DFT results

Task: estimate the HSE03+SOC result for CaLaAuCu (P3m1).
Answer: volume per atom 27.2 Å^3/atom

Task: estimate the DFT (LDA) result for cubic YSc3Pt4Sb4 (P-43m).
Answer: volume per atom 20.9 Å^3/atom

Task: estimate the DFT-r2SCAN result for tetragonal Cd3S2Se (P-4m2).
Answer: volume per atom 26.5 Å^3/atom

Experiment gives unstrained TiAg (P4/mmm) a volume of 17.17 Å³/atom (diffraction).
Task: estimate the DFT-PBEsol result for orthorhombic TiAg (Pmma) (-1.2% biaxial strain in the (010) plane).
Answer: volume per atom 16.2 Å^3/atom

Q: What does OFR2 give for CoPSe (P213)?
A: The volume per atom is 14.3 Å^3/atom.

Task: estimate the r2SCAN+D3(BJ) result for monoclinic ZrPt2Se5Te (Cm).
Answer: volume per atom 24.2 Å^3/atom

In experiments on unstrained CrPt3 (Pm-3m), the volume is 14.52 Å³/atom (diffraction).
Q: What does DFT-r2SCAN give for L12-ordered CrPt3 (-0.75% biaxial strain in the (001) plane)?
A: The volume per atom is 14.7 Å^3/atom.

Task: estimate the DFT-PBEsol result for rhombohedral Na2CaGeCl6 (R3).
Answer: volume per atom 25.3 Å^3/atom